{"compound": "HfSiC2", "space_group": "R3m", "system": "+3.38% shear strain between [11-20] and [1-100]", "method": "HSE06@PBE", "remark": "doubtful: the k-points may have missed a band edge, or a crossing of bands", "calculated band gap [eV]": 1.94}
{"compound": "isoferroplatinum (Pt3Fe)", "method": "r²SCAN", "remark": "not the ground state", "magnetic moment [μB per atom]": 1.19, "experiment": "Fe0.25Pt0.75 (alloy, Fm-3m): saturation moment per atom = 0.94 μB (4.2 K, magnetization)"}
{"compound": "Li2GeTeO6", "space_group": "R3, no. 146", "system": "+1% isotropic strain within the (0001) plane", "method": "LAK", "electron effective mass [electron masses]": 0.53}
{"compound": "CoCu2Al3", "space_group": "P4/mmm, no. 123", "method": "PET-OMat-S (machine-learned potential)", "volume [Å³ per atom]": 12.7}
{"compound": "ZrVC2", "space_group": "R-3m", "system": "-2.4% uniaxial strain along [11-20]", "method": "PET-OMAD-S (machine-learned potential)", "volume [Å³ per atom]": 10.5}
{"compound": "Au2PdAg", "space_group": "F-43m, no. 216", "method": "EAM (force field)", "remark": "without LO-TO splitting", "highest zone-center phonon [cm⁻¹]": 152}
{"compound": "Nb2Pt3SSe9", "space_group": "P3m1, no. 156", "system": "cell parameters taken from V2Pt3SSe9", "method": "PBE+D3(BJ)", "calculated band gap [eV]": 0.00}
{"compound": "layered Li2MnO3", "method": "HSE03", "calculated smallest direct gap [eV]": 3.984, "largest spin moment on one atom [μB]": 2.870, "experiment": "band gap = 2.17 eV (powder, diffuse reflectance), ordered moment = 2.29 μB (monoclinic layered honeycomb, single crystal, for Mn, 10 K, single-crystal neutron diffraction)"}
{"compound": "Lu2AsPO8", "space_group": "I-4m2, no. 119", "system": "+1.6% isotropic strain within the (100) plane", "method": "SCAN", "calculated band gap [eV]": 4.57}
{"compound": "CuPt-ordered Ga2PAs", "space_group": "R3m, no. 160", "method": "RPBE", "lowest optical phonon at the zone centre (negative if imaginary) [cm⁻¹]": 69.37}
{"compound": "Pb3Zn3SSe5", "space_group": "P3m1, no. 156", "method": "PET-OMAD-S (machine-learned potential)", "remark": "without LO-TO splitting", "highest zone-center phonon [cm⁻¹]": 270}
{"compound": "Sc2GaAlSe6", "space_group": "Cm", "method": "SevenNet-l3i5+D3(BJ) (machine-learned potential)", "shear modulus (Hill average) [GPa]": 19.71, "Young's modulus (Hill average) [GPa]": 52.48, "Poisson's ratio (Hill average)": 0.331, "longitudinal speed of sound in a polycrystal [km/s]": 4.018, "transverse speed of sound in a polycrystal [km/s]": 2.020, "elastic Debye temperature [K]": 238.2}
{"compound": "rock-salt PbSe", "space_group": "Fm-3m, no. 225", "method": "LDA", "remark": "without LO-TO splitting", "highest zone-center phonon [cm⁻¹]": 27, "experiment": "zone-centre TO phonon = 44 cm⁻¹ (NaCl type, 77 K)"}
{"compound": "FeAlN2O8", "space_group": "C2, no. 5", "method": "SevenNet-l3i5 (machine-learned potential)", "bulk modulus [GPa]": 58}
{"compound": "PbAl2HfO6", "space_group": "Imm2, no. 44", "system": "-1% isotropic strain within the (010) plane", "method": "GGA-PBE", "volume [Å³ per atom]": 10.7}
{"compound": "Ge3Si3N8", "space_group": "C2, no. 5", "system": "ε_biax = +2% in the (010) plane, all other strains zero", "method": "HSE06@PBE", "calculated smallest direct gap [eV]": 3.869}
{"compound": "HfGe4SiN8", "space_group": "R3m, no. 160", "system": "ε_biax = +1.6% in the (10-10) plane, all other strains zero", "method": "r²SCAN", "mean distance to the nearest neighbour [Å]": 1.950, "shortest distance from N to its first shell of neighbours [Å]": 1.903, "longest distance from N to its first shell of neighbours [Å]": 2.070}
{"compound": "BaSrZr2O6", "space_group": "R3m, no. 160", "method": "r²SCAN", "calculated band gap [eV]": 3.83}
{"compound": "LaCuOSe", "space_group": "P4/nmm, no. 129", "system": "-1% isotropic strain within the (001) plane", "method": "GGA-PBE", "static dielectric constant": 21.6}
{"compound": "Mg2EuPd3In", "space_group": "Pmmn, no. 59", "method": "PBE+U", "formation energy [eV per atom]": -0.56}
{"compound": "Hf3Si3N8", "space_group": "P-6", "method": "GGA-PBE", "density [g/cm³]": 6.297, "mean distance to the nearest neighbour [Å]": 1.839, "lattice constant a [Å]": 8.378, "lattice constant c [Å]": 3.174, "mean distance from the Hf site to its 4 nearest neighbours [Å]": 2.035}
{"compound": "YCr3Co4O12", "space_group": "Im-3", "method": "PBE+U", "magnetic moment [μB per atom]": 0.45}
{"compound": "hexagonal LaCl3", "system": "-0.8% isotropic strain within the (0001) plane", "method": "LDA", "energy relative to the unstrained cell [meV/atom]": 0.502, "mean in-plane stress, positive in tension [GPa]": -0.397}
{"compound": "ZrSnSe4", "space_group": "I-4", "method": "GGA-PBEsol", "formation energy [eV per atom]": -0.58}